Calculated properties

BiSbTe3, two-dimensional structure | revPBE+D3(BJ) | ionization potential 4.81 eV
tetragonal Fe (space group I4/mmm), -1.5% biaxial (001) strain at constant perpendicular cell length | r2SCAN | net magnetization 0.00 Bohr magnetons per atom; vs expt.: Fe (bct, I4/mmm): saturation moment per atom = 2.2 μB (40 K, 0.8 nm film on MgO(001), Au capped, polarised neutron reflection)
orthorhombic KNaNiF4 (potassium sodium nickel fluoride) (space group Fmm2), under 5 GPa | r2SCAN | net magnetization 0.00 Bohr magnetons per atom
orthorhombic LiInBr4 (lithium indium bromide) (space group Cmmm) | SevenNet-0+D3(BJ) (machine-learned potential) | mean atomic volume 28.1 Å³ per atom
trigonal CdIn2GeO4 (space group P-3m1) | PBE+D3(BJ) | mean atomic volume 15.4 Å³ per atom
In (space group R-3m) | r2SCAN | mean atomic volume 26.4 Å³ per atom; vs expt.: In (I4/mmm): volume = 26.14 Å³/atom (diffraction)
NiSnS3 (space group R3m) | LDA | mean density of states in a window of roughly ±0.2 eV centred on EF 0.464 states/eV per atom
ZnGaAlO4 (space group Imma), +1.5% biaxial strain in the (100) plane | PBEsol | mean atomic volume 10.1 Å³ per atom
cubic Ba2LaTaO6 (barium lanthanum tantalum oxide) (space group Fm-3m) | PBEsol | mean atomic volume 16.2 Å³ per atom
Y2ScGaN4 (space group P2/m) | PET-OMAD-S+D3(BJ) (machine-learned potential) | B0 179 GPa
hexagonal intermetallic Au3Sn (space group P-6m2) | LDA (remark: without LO-TO splitting) | top zone-centre optical mode 142 cm⁻¹
Ta3VO10 (space group Pm), at 6 GPa | LDA | mean atomic volume 12.2 Å³ per atom
orthorhombic Au3In5Sn3Sb (gold indium tin antimonide) (space group Amm2), (001) in-plane biaxial strain of +1.5% | MACE-MPA-0 (machine-learned potential) | mean atomic volume 27.4 Å³ per atom
trigonal InAlPAs (space group P3m1), +1.5% [11-20] uniaxial strain | PBE | mean atomic volume 25.1 Å³ per atom
trigonal ordered Al0.5Ga0.5N (space group P3m1), -1.5% [1-100] uniaxial strain | LDA | electron effective mass 0.25 m_0
hexagonal SiC (space group P-6m2) | PBE+D4 | mean density of states in a window of roughly ±0.2 eV centred on EF 0.278 states/eV per atom | average Fermi velocity 10.92 10⁵ m/s | total energy with respect to the Cm structure 438.9 meV per atom